## MnSi2O5 (C2/c, No. 15), spins ferromagnetic
r2SCAN results
remark: doubtful: it includes the strain energy of another functional's geometry
formation energy: -2.69 eV atom⁻¹

## ordered W0.25Mo0.75Te2 (P-6m2, No. 187), -2.4% biaxial strain in the (0001) plane
rev-vdW-DF2 results
V/N: 24.5 Å3/atom

## titanium dioxide (anatase), at 8 GPa
PBE results
calculated band gap Eg: 2.04 eV
lab value: TiO2 (anatase, I41/amd) at ambient pressure: band gap 3.14 eV (powder, single-beam photoacoustic spectroscopy)

## ordered WS0.5Se1.5 (P-3m1, No. 164)
WC results
remark: doubtful: it includes the strain energy of another functional's geometry
total-energy difference E − E(ordered P3m1): 0.965 meV per atom

## GdCo2Al9 (P6/mmm)
PBE+U results
unit-cell parameter a: 7.864 Å
c: 3.819 Å

## Ru2PtNi (P3m1, No. 156)
PET-OMat-S (machine-learned potential) results
elastic tensor component C44: 70.02 GPa
Voigt-Reuss-Hill Poisson ratio ν_VRH: 0.327
longitudinal wave speed cL in a polycrystal: 5.229 km/s
transverse acoustic velocity vT in polycrystalline form: 2.654 km/s
Debye characteristic temperature from elastic data: 370.6 K

## C7Si5 (C2)
GFN1-xTB (tight binding) results
V/N: 10.3 Å3/atom

## AsTaTe4 (Cmmm, No. 65), at 0.5 GPa
LDA results
near-Fermi-level density of states (DOS, window half-width ≈ 0.2 eV): 0.409 states/eV per atom

## alpha-NaBH4 (F-43m)
HSE06@PBE results
calculated band gap Eg: 7.67 eV

## CoWP (Pnma, No. 62)
PBEsol results
near-Fermi-level density of states (DOS, window half-width ≈ 0.4 eV): 0.641 states/eV per atom

## ordered HgS0.5Se0.5 (R3m, No. 160)
PET-OMat-S (machine-learned potential) results
V/N: 28.9 Å3/atom

## HgSnS3 (R-3, No. 148)
PET-OMat-S+D3(BJ) (machine-learned potential) results
V/N: 22.6 Å3/atom

## FeNbAs2Cl2 (P-6m2, No. 187), spins alternating (10-10) planes
PBEsol results
near-Fermi-level density of states (DOS, window half-width ≈ 0.4 eV): 0.512 states/eV per atom
largest atomic spin magnetic moment: 1.125 Bohr magnetons

## oxyvanite (trivanadium pentoxide), -2% biaxial strain in the (001) plane
PBEsol results
near-Fermi-level density of states (DOS, window half-width ≈ 0.4 eV): 0.664 states/eV per atom
spin polarization near EF: 66.81 %
largest atomic spin magnetic moment: 1.518 Bohr magnetons
mean in-plane normal stress in the tension-positive convention: -4.939 GPa
lab value: V3O5 (P2/c): ordered moment 1.28 μB (for V, the largest among four V sites, at 1.5 K, by neutron diffraction, on a powder)

## sodium germanate (Cmc21, No. 36), -1.5% biaxial strain in the (001) plane
PBEsol results
directionally averaged hole effective mass (harmonic mean): 3.377 m0
strain energy: 2.526 meV per atom
mean in-plane normal stress in the tension-positive convention: -1.889 GPa

## GeSi11 (P-4m2, No. 115), +1.2% biaxial strain in the (001) plane
revPBE results
directionally averaged hole effective mass (harmonic mean): 0.199 m0
strain energy: 2.963 meV per atom
mean in-plane normal stress in the tension-positive convention: 1.864 GPa